{"formula": "Ca₂N₄SeSr₆", "sg": "R3m, No. 160", "case": "+1.6% biaxial strain in the (0001) plane, other dimensions held", "xc": "PET-MAD-S 1.6 (machine-learned potential)", "remark": "without LO-TO splitting", "highest Γ-point phonon frequency [1/cm]": 413}
{"formula": "wurtzite AsIn", "case": "+1% uniaxial strain along [11-20]", "xc": "HSE06", "calculated Eg [eV]": 0.39, "experiment": "AsIn (wurtzite, P63mc): band gap 0.44 eV (nanostructure, 300 K, polarized photocurrent spectroscopy)"}
{"formula": "CdCuLa₂", "sg": "P4/mmm, No. 123", "xc": "r²SCAN+SOC", "volume per atom [Å³/atom]": 27.1}
{"formula": "GeSi11C2", "sg": "R3m", "xc": "SevenNet-0 (machine-learned potential)", "Voigt–Reuss–Hill shear modulus [GPa]": 36.77, "E_VRH [GPa]": 95.90, "c11 [GPa]": 113.2, "c12 [GPa]": 46.10, "c13 [GPa]": 66.13, "c33 [GPa]": 181.2}
{"formula": "ordered In₀.₇₅Ga₀.₂₅P₀.₅Sb₀.₅", "sg": "Cm, No. 8", "case": "at 1 GPa", "xc": "HSE06", "calculated direct gap Eg,dir [eV]": 0.414}
{"formula": "SnCd4Se2Te3", "sg": "R3m", "xc": "r²SCAN", "remark": "without LO-TO splitting", "highest Γ-point phonon frequency [1/cm]": 154}
{"formula": "Al₄YZr", "sg": "F-43m, No. 216", "xc": "PBEsol", "volume per atom [Å³/atom]": 18.5}
{"formula": "ordered AlP₀.₈As₀.₂", "sg": "I-4m2, No. 119", "case": "at 2 GPa", "xc": "PBEsol", "remark": "without LO-TO splitting", "highest Γ-point phonon frequency [1/cm]": 477}
{"formula": "F₆SiSr", "sg": "Fm-3m, No. 225", "xc": "HSE06+BSE", "binding energy of the first direct exciton [eV]": 2.149, "refractive index at λ = 589 nm from the Bethe–Salpeter equation": 1.388}
{"formula": "CdF₆KSc", "sg": "P312, No. 149", "xc": "r²SCAN", "remark": "without LO-TO splitting", "highest Γ-point phonon frequency [1/cm]": 481}
{"formula": "BaMg2As2", "sg": "I4/mmm", "xc": "r²SCAN", "lowest Γ-point phonon frequency excluding acoustic modes (imaginary reported as negative) [1/cm]": 50.04, "lattice thermal conductivity (κxx + κyy + κzz)/3 at 300 K [W/(m K)]": 3.118, "κ_lat ⊥ c at 300 K [W/(m K)]": 3.877, "direction-averaged lattice contribution to the thermal conductivity at 300 K with every element isotopically pure [W/(m K)]": 3.280}
{"formula": "AsC₂Ta₃", "sg": "P6₃/mmc, No. 194", "xc": "HSE06", "calculated Eg [eV]": 0.00}
{"formula": "ordered Cs₀.₅Na₀.₅Li₂As₀.₅P₀.₅", "sg": "Pmm2, No. 25", "xc": "PBEsol", "calculated direct gap Eg,dir [eV]": 0.398}
{"formula": "BrCa₂Sb", "sg": "P4/mmm, No. 123", "xc": "PBEsol", "Voigt–Reuss–Hill shear modulus [GPa]": 22.09, "E_VRH [GPa]": 55.01, "c11 [GPa]": 56.94, "c12 [GPa]": 31.12, "c13 [GPa]": 9.27, "c33 [GPa]": 114.9}
{"formula": "C₆Hf₂Mo₃V", "sg": "P3m1, No. 156", "case": "on the lattice of Hf2Ta3VC6", "xc": "SG4", "density of states within about 0.4 eV of the Fermi energy [states/eV per atom]": 0.469}
{"formula": "FePtAl2", "sg": "P4/mmm", "xc": "r²SCAN", "density of states within about 0.2 eV of the Fermi energy [states/eV per atom]": 0.205, "average Fermi velocity [10⁵ m/s]": 6.153}